DFT results

vdW-DF3-opt1 gives monoclinic Ga2Sb2Se3Te3 (No. 10) an atomic volume of 26.7 Å³ per atom.
vdW-DF2 gives MgSc2O4 (Cmce) an enthalpy of formation of -3.60 eV per atom.
DFT (PBEsol) gives monoclinic Fe5Ni7 (No. 12) (remark: doubtful) a N(E) within ~0.4 eV of EF of 0.944 states/eV per atom.
PET-OMat-S (machine-learned potential) gives hexagonal NdAuAl (No. 189) a frequency of the lowest Γ-point optical mode (negative values denote imaginary frequencies) of 53.86 cm⁻¹.
DFT (r2SCAN) gives monoclinic K3SiTe3 (No. 12) an atomic volume of 37.8 Å³ per atom. When K3SiTe3 (C2/m) is measured, the volume is 37.13 Å³/atom (diffraction).
MACE-MPA-0 (machine-learned potential) gives Ta7Co (Pm-3) an atomic volume of 17.3 Å³ per atom.
vdW-DF-cx gives orthorhombic TlNa2Bi (No. 59) an isotropic shear modulus μ (Hill approximation) of 15.83 GPa, a Young's modulus E in the Hill approximation of 38.40 GPa, a Poisson's ratio (Voigt–Reuss–Hill average) of 0.213, a polycrystalline longitudinal sound velocity of 2.547 km s⁻¹ and a shear sound speed (polycrystalline) of 1.539 km s⁻¹.
DFT (r2SCAN) gives tetragonal Pd2NiSn (No. 123) an avg. Fermi velocity vF of 1.808 10⁵ m/s, an isotropic shear modulus μ (Hill approximation) of 68.74 GPa, a Young's modulus E in the Hill approximation of 182.1 GPa, an elastic tensor component C11 of 238.7 GPa, an elastic tensor component C12 of 143.7 GPa and an elastic tensor component C13 of 135.3 GPa.
TASK gives rhombohedral MgZnSe2 (No. 160) (biaxial ε∥ = +2.4%, (10-10) plane) a hole effective mass (harmonic mean over directions) of 0.517 mₑ.
MACE-MPA-0 (machine-learned potential) predicts that monoclinic Zr6C3N2 (No. 12) has an isotropic shear modulus μ (Hill approximation) of 133.2 GPa, a Young's modulus E in the Hill approximation of 327.0 GPa, a Poisson's ratio (Voigt–Reuss–Hill average) of 0.227, a polycrystalline longitudinal sound velocity of 7.546 km s⁻¹, a shear sound speed (polycrystalline) of 4.483 km s⁻¹ and a Debye temperature ΘD from the average sound velocity of 614.3 K.
DFT (PBEsol) gives tetragonal KGaGeO4 (No. 82) (-3% [110] uniaxial strain, lateral dimensions fixed) an electron effective mass of 0.51 mₑ.
DFT (r2SCAN) gives KMnBr6 (R-3) (on the lattice of KReBr6) a N(E) within ~0.2 eV of EF of 0.848 states/eV per atom, a spin polarisation near the Fermi level of -52.62 % and a highest spin moment of any atom of 3.164 Bohr magnetons.